Calculated properties

Crystal & Symmetry & Case & Method & Remark & Result & experimental value \\
\hline
PtTl2 & I4/mcm & neutral interstitial Tl, 24-atom supercell & GGA-PBE & - & density of states within about 0.4 eV of the Fermi energy 0.449 states/eV per atom & - \\
Mg2ZnSi3N6 & Cm & - & PBE+D3(BJ) & - & mean nearest-neighbour (NN) distance of zinc for a coordination number of 4 1.997 angstrom; mean nearest-neighbour (NN) distance of magnesium for a coordination number of 4 1.993 angstrom & - \\
BiInSb2Te6 & Cm & sheet, 1 layer & PET-OMat-S (machine-learned potential) & doubtful: it includes the strain energy of another functional's geometry & heat of formation -0.18 eV/atom & - \\
TlIn & Imma & - & PW91 & doubtful: it includes the strain energy of another functional's geometry & heat of formation 0.03 eV/atom & - \\
RuCuAl4 & I422 & - & LDA & - & density of states within about 0.2 eV of the Fermi energy 0.493 states/eV per atom & - \\
NiAu & R-3m & neutral vacancy on the Ni sublattice, 32-atom supercell & GGA-PBE & doubtful & density of states within about 0.4 eV of the Fermi energy 1.126 states/eV per atom; spin polarization near the Fermi level -53.63 %; total magnetization of the cell 6.721 μB & - \\
Ba5SrO6 & C2/m & Rb on the Ba site (site 1 of 3), 1 out of 10 & GGA-PBE & doubtful: the moment doesn't fit the electron count, so bands are partly filled on this k-mesh & total magnetization of the cell 0.697 μB; max. atomic spin moment m_s 0.109 μB & - \\
BaSrHfSnO6 & P2/m & - & GGA-PBEsol & - & m_h* (harmonic average over directions) 1.128 m₀ & - \\
SnSiGeO6 & P1 & neutral vacancy on the O sublattice (site 5 of 6), 27-atom host supercell, chemical potentials taken from the elemental phases & SevenNet-0 (machine-learned potential) & - & formation energy 4.40 eV & - \\
α-tin selenide & Pnma & ultrathin sheet, 4-layer-thick film & rev-vdW-DF2 & - & calculated band gap 0.67 eV & SnSe (alpha phase monolayer, staggered black-phosphorus type, Pnma): band gap = 2.12 eV (monolayer, film, 4.2 K, scanning tunneling spectroscopy) \\
CsLi3S2 & P-3m1 & - & mBJ & - & calculated band gap 4.39 eV & - \\
(001)-oriented Ru2GeSi surface & P2_1 & slab thickness = 4.8 Å & GGA-PBE & - & E_vac − E_F 4.59 eV & - \\
BaCaRuO4 & I4mm & - & HSE & - & max. atomic spin moment m_s 1.133 μB & - \\
rutile GeO2 & P42/mnm & (110) surface, 9.5 Å film & LDA & - & valence band maximum below the vacuum level 7.98 eV & - \\
Al4As3PO16 & I-4 & - & MACE-MPA-0+D3(BJ) (machine-learned potential) & - & Hill shear modulus 18.55 GPa; modulus of elasticity (Hill average) 42.47 GPa; elastic modulus C11 36.98 GPa; elastic modulus C12 1.45 GPa; elastic modulus C13 15.67 GPa; elastic modulus C33 49.41 GPa & - \\
aluminum arsenide (AlAs) & - & film with its surfaces parallel to the (110) planes, ~14 Å thick, outermost As replaced by N & GGA-PBEsol & - & E_vac − E_F 4.72 eV & - \\
(11-20)-oriented rhombohedral lanthanum oxyfluoride surface & - & slab thickness = 6.0 Å & SevenNet-0 (machine-learned potential) & - & E_surf 0.81 J/m² & - \\
(100)-oriented CaFe2PAs surface & I4mm & slab thickness = 3.9 Å & PET-OMat-S (machine-learned potential) & - & E_surf 1.25 J/m² & - \\
AuGa & Pnma & (001) surface, 6.5 Å film & MACE-MPA-0 (machine-learned potential) & - & E_surf 0.58 J/m² & - \\
Bi3SbTe6 & Pm & sheet, 1 layer & r²SCAN+D3(BJ) & - & conduction band minimum below the vacuum level 4.31 eV & - \\
Bi4Sb2Te9 & - & ultrathin sheet & HSE & - & calculated widest band gap in the vicinity of the Fermi level 1.180 eV; calculated highest occupied to lowest unoccupied eigenvalue gap 1.180 eV & - \\
ZrSn3S8 & C2/m & neutral vacancy on the S sublattice (site 1 of 4), 24-atom supercell & PBE+D3(BJ) & doubtful & total magnetization of the cell 0.116 μB; max. atomic spin moment m_s 0.019 μB & - \\
Fe7Mo6 mu phase & - & vanadium on the Mo site (15-fold site), 16.7% V-doped & GGA-PBE & - & density of states within about 0.4 eV of the Fermi energy 1.142 states/eV per atom; spin polarization near the Fermi level -5.96 %; total magnetization of the cell 6.054 μB; max. atomic spin moment m_s 1.073 μB & - \\
tin antimonide (SnSb) & I-4m2 & - & MACE-MPA-0 (machine-learned potential) & - & atomic volume 28.5 Å3/atom & SnSb (Fm-3m): volume = 28.79 Å³/atom (diffraction) \\
BiSb3SeTe5 & Cm & - & PET-OMat-S+D3(BJ) (machine-learned potential) & - & atomic volume 31.3 Å3/atom & - \\
(110)-oriented Si3Ge2C3 surface & Fmm2 & slab thickness = 11.9 Å & MS2 & - & calculated band gap 0.00 eV & - \\
Li2Ga2SiGe & P-4m2 & - & r²SCAN & - & bulk modulus B_0 62 GPa & - \\
scandium aluminate (ScAlO3) & R3c & (11-20) surface plane, slab thickness = 10.2 Å & GGA-PBE & - & E_surf 1.43 J/m² & - \\
LaCo2Ge2 & I4/mmm & - & GGA-PBE & - & lattice parameter a 4.068 angstrom; lattice constant c 10.45 angstrom; calculated density 7.718 g/cm³; ⟨d_NN⟩ 2.530 angstrom; min. internuclear distance 2.362 angstrom & a = 4.11, c = 10.26 Å (powder X-ray diffraction) \\
boron nitride (BN) & P-6m2 & ultrathin sheet, 2-layer-thick film & r²SCAN+rVV10 & doubtful & valence band maximum below the vacuum level 6.09 eV & - \\
(100)-oriented Zn3O2S surface & Imm2 & slab thickness = 3.5 Å & GGA-PBE & - & calculated band gap 2.51 eV & - \\
(11-20)-oriented Hg3S2Te surface & P3m1 & slab thickness = 8.8 Å & PBE+D3(BJ) & doubtful: it includes the strain energy of another functional's geometry & E_surf 0.24 J/m² & - \\